Computed values

Calculations on Zn2SnGeO6 in #146 (at 8 GPa) with rigid-ion Morse (force field) yield a volume of 10.0 Å3/atom.
Calculations on TaSi3C2Ge2 in #156 with GFN1-xTB (tight binding) yield a volume of 15.3 Å3/atom.
With MACE-MPA-0 (machine-learned potential), we obtain for HfZrTi2O8 in #12 a volume of 11.8 Å3/atom.
Experiment gives ZnTe (P63mc) a volume of 27.59 Å³/atom (diffraction). With PBE, we obtain for wurtzite ZnTe in #186 a volume of 29.5 Å3/atom.